With r²SCAN, we obtain for CCrGeTi in P63mc, hexagonal an average volume per atom of 12.6 Å³/atom. As measured, BaNb2O6 (P21/c) has a volume of 13.86 Å³/atom (diffraction). Calculations on BaNb2O6 in P4/mmm, tetragonal with r²SCAN yield an average volume per atom of 14.2 Å³/atom. Calculations on CsTl4Cl5 in P4/m with GGA-PBE yield an average volume per atom of 31.6 Å³/atom. Calculations on Bi2Ni in Pbcm, orthorhombic with r2SCAN+rVV10 yield an average volume per atom of 24.0 Å³/atom. Calculations on Pb2AlBr7 in P31m with r2SCAN+rVV10 yield an average volume per atom of 35.0 Å³/atom. With r2SCAN+D4, we obtain for BF6NS2 in Imm2, orthorhombic an average volume per atom of 15.2 Å³/atom. With r²SCAN, we obtain for BaAl2GeSi in P4/mmm (no spin) an average volume per atom of 23.4 Å³/atom. With r2SCAN+rVV10, we obtain for NiP2Rb2 in Cmcm, orthorhombic an average volume per atom of 26.2 Å³/atom. With r²SCAN, we obtain for Gd6CoBi2 in P-62m an average volume per atom of 28.6 Å³/atom. Calculations on MoO3·2H2O in P1, triclinic with r2SCAN+U+rVV10 yield an average volume per atom of 10.7 Å³/atom. Calculations on Ni4CrCl10 in C2/m with r2SCAN+U+rVV10 yield an average volume per atom of 20.1 Å³/atom. With HSE, we obtain for elpasolite-type K2NaGaF6 in Fm-3m an average volume per atom of 14.3 Å³/atom. When Br10N5P5 (Pnma) is measured, the volume is 26.63 Å³/atom (diffraction). With r2SCAN+rVV10, we obtain for Br10N5P5 in P1, triclinic an average volume per atom of 26.0 Å³/atom. With r2SCAN+rVV10, we obtain for ClO2Ta in Cmmm, orthorhombic an average volume per atom of 19.8 Å³/atom. Calculations on Ba2Cu2O5Pd in Cmmm, orthorhombic with r²SCAN yield an average volume per atom of 15.6 Å³/atom. With r2SCAN+rVV10, we obtain for AgKTe2Zn in Cmme, orthorhombic an average volume per atom of 28.8 Å³/atom. With r²SCAN, we obtain for CaMn2P4Sr in Amm2, orthorhombic an average volume per atom of 20.5 Å³/atom. Calculations on K2NaAlAs2 in Ibam with r2SCAN+rVV10 yield an average volume per atom of 26.6 Å³/atom. Calculations on cubic CaFeO3 with r²SCAN yield an average volume per atom of 10.5 Å³/atom. With r²SCAN, we obtain for Sc5N3S3 in Cm an average volume per atom of 15.6 Å³/atom. With r2SCAN+rVV10, we obtain for PbPtTe in Pca21, orthorhombic an average volume per atom of 24.3 Å³/atom. With r²SCAN, we obtain for Cu2I6InNa in Cm, monoclinic an average volume per atom of 33.8 Å³/atom. Calculations on BrCl3Mn2 in P-3m1, trigonal with GGA-PBE yield an average volume per atom of 23.1 Å³/atom. With r2SCAN+U, we obtain for Ba8Co6Nb2O23 in P-3m1 an average volume per atom of 13.5 Å³/atom. Experiment gives LuO4Ta (P2/c) a volume of 11.92 Å³/atom (diffraction). With HSE, we obtain for LuO4Ta in P2/c, monoclinic an average volume per atom of 12.4 Å³/atom. Calculations on Be6F17K3Li2 in R3, rhombohedral with r2SCAN+rVV10 yield an average volume per atom of 11.8 Å³/atom. With GGA-PBE, we obtain for AsCsMg in P4/nmm, tetragonal an average volume per atom of 32.4 Å³/atom. With r2SCAN+rVV10, we obtain for BaKSb4Zn2 in P4mm, tetragonal an average volume per atom of 30.0 Å³/atom. When NaAsSe2 (Pc) is measured, the volume is 25.47 Å³/atom (100 K, diffraction). Calculations on NaAsSe2 in Cc with rev-vdW-DF2 yield an average volume per atom of 26.0 Å³/atom. Calculations on Cr2S3 in R3, rhombohedral with r²SCAN yield an average volume per atom of 16.8 Å³/atom. With r2SCAN+U, we obtain for CoFeO4V in Imma, orthorhombic an average volume per atom of 10.6 Å³/atom. With r²SCAN, we obtain for Y2Fe2Co9Ni6 in R-3m an average volume per atom of 12.6 Å³/atom.